Simulation summary

the niobium arsenide Nb₃As (P4₂/n) was studied in r2SCAN, where its atomic volume equals 17.4 A^3/atom. Experiment gives Nb3As (P42/n) a volume of 17.22 Å³/atom (diffraction).